Zn2GeTe4 in #121 by MACE-MPA-0+D3(BJ) (machine-learned potential) => Hill-averaged shear modulus GH 12.47 GPa, aggregate Young's modulus Y (VRH) 33.08 GPa, c11 40.54 GPa, c12 24.60 GPa, c13 29.38 GPa, c33 39.01 GPa
rock-salt indium nitride in #225, +4.5% shear strain between [110] and [001] by GFN1-xTB (tight binding) => lowest optical phonon frequency at Γ (imaginary shown as negative) 252.2 cm-1
AlPtSr2 in #160, +2% uniaxial strain along [11-20] by rev-vdW-DF2 => electronic DOS in a window of about ±0.2 eV centered on the Fermi energy 0.810 states/eV per atom, Fermi velocity averaged over the Fermi surface 4.115 10⁵ m/s
NbYP2 in #166 by PET-MAD-S 1.6 (machine-learned potential) => Hill-averaged shear modulus GH 59.86 GPa, aggregate Young's modulus Y (VRH) 154.1 GPa, c11 201.7 GPa, c12 66.02 GPa, c13 96.55 GPa, c33 166.0 GPa
Mg6Ni3RhCo2 in #71, -2% biaxial strain in the (001) plane by GGA-PBEsol (remark: without LO-TO splitting) => highest phonon wavenumber at q = 0 (without LO–TO splitting) 364 cm-1
HgTl2PbBr4 in C2/m, -2.25% biaxial strain in the (010) plane, other dimensions held by GGA-PBEsol => lowest optical phonon frequency at Γ (imaginary shown as negative) 16.22 cm-1, average high-frequency dielectric constant 6.849, direction-averaged n(0) 2.617
CsPbIrH6 in P3m1 by HSE06 hybrid DFT => calculated energy band gap 2.9 eV
Ag2MgSiSe4 in #121 by PET-OMAD-S (machine-learned potential) (remark: without LO-TO splitting) => highest phonon wavenumber at q = 0 (without LO–TO splitting) 401 cm-1
BiTeF in #186, +2% biaxial strain in the (0001) plane by r2SCAN meta-GGA => energy relative to the unstrained structure 5.472 meV/atom, average in-plane stress (σxx + σyy)/2 (tensile > 0) 1.527 GPa
CuZnBa4O6 in #12 by GGA-PBEsol (remark: doubtful) => hole effective mass (harmonic mean over directions) 2.230 m_0
elpasolite-type AlNaCs2F6, -2% biaxial strain in the (001) plane by r2SCAN meta-GGA (remark: without LO-TO splitting) => highest phonon wavenumber at q = 0 (without LO–TO splitting) 536 cm-1
Pt2Mo2Ti3Hf in #107, +2.4% biaxial strain in the (110) plane by HSE06 hybrid DFT => calculated energy band gap 0.0 eV
Ge2Sn2SSe3 in #25 by r2SCAN meta-GGA => ρ 5.417 g/cc, average nearest-neighbour interatomic distance 2.679 Å, lattice parameter along the a axis 3.987 Å, lattice constant b 5.815 Å, c 8.616 Å, average Ge-site bond length (6 nearest neighbors) 2.893 Å
A15 PtV3 in #223, +0.75% uniaxial strain along [110] by MEAM (force field) => average volume per atom 14 A^3/atom; vs measured: unstrained PtV3 (Pm-3n): volume = 13.89 Å³/atom (diffraction)
SnAlAg2Ba in #44 by HSE06 hybrid DFT => electronic DOS in a window of about ±0.2 eV centered on the Fermi energy 0.316 states/eV per atom
Mo3V4Ti in #123 by SCAN => electronic DOS in a window of about ±0.2 eV centered on the Fermi energy 1.238 states/eV per atom
Sn2CuNiCo in #156, -2% biaxial strain in the (11-20) plane by GGA-PBEsol => lowest optical phonon frequency at Γ (imaginary shown as negative) 104.2 cm-1
ZnCuAuHf in #216 by GGA-PBEsol => compression modulus 152 GPa
IrRu2CoSc2 in #12 by optB86b-vdW => magnetic moment 0.1 Bohr magnetons per atom
Nb5Rh in P2/m by HISS => calculated energy band gap 0.0 eV
TaKN2 in #122 by GGA-PBEsol => ΘD (elastic) 283.9 K
BaZnGa in Imm2 by PET-OMat-S (machine-learned potential) (remark: without LO-TO splitting) => highest phonon wavenumber at q = 0 (without LO–TO splitting) 139 cm-1
AgCNS in Cm by GGA-PBEsol => Γ-point frequency of the computational cell's topmost phonon branch 2164 cm-1
Hg2MgSe2Te in #8 by r2SCAN meta-GGA => ρ 6.479 g/cc, average nearest-neighbour interatomic distance 2.652 Å, lattice parameter along the a axis 14.59 Å, lattice constant b 4.439 Å, c 6.195 Å, β (conventional cell) 114.7 degrees